Simulation summary

Ag at the Pd position (4-fold site) in ZnPd3Y2Si4 (space group P-4m2, No. 115) (on 1 of 12 sublattice sites) was studied in HSE, where its density of states within about 0.4 eV of the Fermi energy equals 0.265 states/eV per atom.
Within HSE, the (11-20) facet of Zn3Mg2Se4Te (space group R3m, No. 160) (8.2 Å thick film) is found to have a mean nearest-neighbour distance of 2.473 angstrom, a distance between the top and bottom atomic planes of the slab of 7.462 angstrom and a min. internuclear distance of 2.392 angstrom.
AuNi8 (space group I4/mmm, No. 139) was studied in GGA-PBEsol, where its formation energy from the elements equals 0.05 eV per atom.
Within WC, Sn substituting for In in La3RhAg2In3 (space group P31m) (1 in 9) (remark: doubtful: it includes the strain energy of another functional's geometry) is found to have a substitution energy E_sub of -0.48 eV.
The (0 1 0) facet of GaZn5Ca6 (space group Cmmm, No. 65) (22.9 Å thick film) was studied in HISS, where its work function Φ equals 3.09 eV.
The (1 0 0) facet of Zn3AuCa (space group I4mm, No. 107) (4.1 Å thick film) was studied in HSE03, where its work function Φ equals 3.42 eV.
Within BEEF-vdW, MnSrTeO6 (space group P312, No. 149) is found to have a theoretical bandgap energy of 1.43 eV.
Within HISS, the (10-10) surface of Mg3La3PdAu2 (space group P-62m) (20.1 Å film) is found to have a theoretical bandgap energy of 0.00 eV.
The (3 1 1) facet of Ag3Pt (space group Pm-3m, No. 221) (4.8 Å thick film) was studied in r²SCAN, where its surface energy σ equals 1.26 J m-2.
A neutral Bi-on-Cu antisite defect in BiCuBa (space group P-6m2, No. 187) (24-atom supercell) was studied in r²SCAN, where its density of states within about 0.4 eV of the Fermi energy equals 0.273 states/eV per atom.
In the lab, TiO2 (Pbcn) shows a band gap of 3.18 eV (powder, nanostructure, valence-loss EELS and UV-VIS diffuse reflectance). Ca at the Ti position in columbite titanium dioxide (on 1 of 8 sublattice sites) was studied in HSE, where its theoretical width of the largest electronic gap close to EF equals 2.556 eV, its theoretical energy gap between occupied and unoccupied states equals 0.974 eV, its total spin moment per cell equals 2 Bohr magnetons and its maximum site-projected spin moment equals 0.526 Bohr magnetons.
Within GGA-PBEsol, a neutral S interstitial in Sc4PSe2S (space group P2/m) (32-atom cell) is found to have a density of states within about 0.4 eV of the Fermi energy of 0.408 states/eV per atom.
A neutral vacant Ga site (site 2 of 2) in Ga2Ba5Sb (space group Fmmm, No. 69) (32-atom supercell) was studied in HSE, where its density of states within about 0.4 eV of the Fermi energy equals 0.700 states/eV per atom.
Within r²SCAN, Nb at the Ta position (11-fold site) in Cu4Ta5Ge4 (space group P-1, No. 2) (on 1 of 10 sublattice sites) is found to have a cell parameter a of 3.666 angstrom, a unit-cell edge length b of 7.481 angstrom, a lattice constant c of 7.479 angstrom, an average distance from the impurity site to the 11 nearest atoms of 2.860 angstrom and a relative change in mean atomic volume of 0.126 %.
Within GGA-PBEsol, HgLi4Hf (space group C2/m, No. 12) is found to have an isotropic aggregate VS of 1.453 km s⁻¹ and a Debye temperature from elastic constants of 184.5 K.
Within r2SCAN+rVV10+SOC, Bi4PdRh (space group P4/mmm, No. 123) is found to have a density of states within about 0.4 eV of the Fermi energy of 0.495 states/eV per atom.
Within GGA-PBEsol, the (10-10) surface of Hf2AsP (space group R-3m) (6.4 Å film) is found to have a surface energy σ of 1.61 J m-2.
Cd at the Al position in AlPd3Pt4 (space group C2/m, No. 12) (on 1 of 4 sublattice sites) was studied in MS0, where its density of states within about 0.4 eV of the Fermi energy equals 0.944 states/eV per atom.
Within GGA-PBEsol, a (11-20) thin film of calcium digermanide (thickness t ≈ 10 Å) is found to have a cell parameter a of 5.689 angstrom, a unit-cell edge length b of 6.850 angstrom, a mean nearest-neighbour distance of 2.652 angstrom and a geometric thickness (center to center of the outermost atoms) of 7.940 angstrom.
AgCo2 (space group P-3m1, No. 164) was studied in r²SCAN, where its density of states within about 0.2 eV of the Fermi energy equals 0.630 states/eV per atom, its DOS spin polarization near EF equals -57.38 % and its maximum site-projected spin moment equals 1.995 Bohr magnetons.
Within LDA, the (1 0 1) facet of Y2Ba3O6 (space group I4/mmm, No. 139) (4.3 Å thick film) is found to have a conduction band minimum below the vacuum level of 0.77 eV.
Within r²SCAN, Si substituting for O in CdIn2O4 (space group I41/amd) (1 in 16) is found to have a cell parameter a of 6.622 angstrom, a lattice constant c of 9.353 angstrom, an average distance from the impurity site to the 4 nearest atoms of 2.600 angstrom and a relative change in mean atomic volume of 4.464 %.
Within r2SCAN+SOC, the (1 1 0) facet of NbTiZr2N4 (space group P4mm, No. 99) (4.4 Å thick film) is found to have a theoretical bandgap energy of 0.00 eV.
BaAs (space group P-62m, No. 189) was studied in PET-OMat-S (machine-learned potential), where its formation energy from the elements equals -1.04 eV per atom.
The (1 0 0) facet of TaZr4C4 (space group I4/m, No. 87) (10.9 Å thick film) was studied in GGA-PBEsol, where its density of states within about 0.2 eV of the Fermi energy equals 0.482 states/eV per atom.
Within r²SCAN, MnNi3TeSe3 (space group R3m) (remark: doubtful: the cells may be in different spin or electronic states, so their differences needn't come from the stated change) is found to have a mixing enthalpy with respect to P-43m MnNi3Se4 and P-43m MnNi3Te4 of 22.15 meV atom⁻¹.
Within optB88-vdW, Rh at the Ni position in fluorite-type nickel disilicide (on 1 of 8 sublattice sites) is found to have a density of states within about 0.4 eV of the Fermi energy of 0.275 states/eV per atom.
Bi3Hg4Ba4K4Sb (space group P-43m, No. 215) was studied in LDA (remark: doubtful: it includes the strain energy of another functional's geometry), where its formation energy from the elements equals -0.64 eV per atom.
The (1 1 0) facet of ScRbO2 (space group I-42d, No. 122) (4.2 Å thick film) was studied in r2SCAN+D3(BJ), where its surface energy σ equals 1.16 J m-2.
PtSn4S9Se (space group Cm, No. 8) was studied in TASK, where its theoretical width of the largest electronic gap close to EF equals 1.981 eV and its theoretical energy gap between occupied and unoccupied states equals 1.981 eV.
Nb at the W position in WV3 (space group P4/mmm, No. 123) (on 1 of 8 sublattice sites) was studied in LDA (remark: doubtful: it includes the strain energy of another functional's geometry), where its substitution energy E_sub equals 0.44 eV.
Within LAK, Cl at the Se position in SnSSe (space group P6_3mc, No. 186) (25% Cl doping) is found to have a total spin moment per cell of 0.906 Bohr magnetons and a maximum site-projected spin moment of 0.317 Bohr magnetons.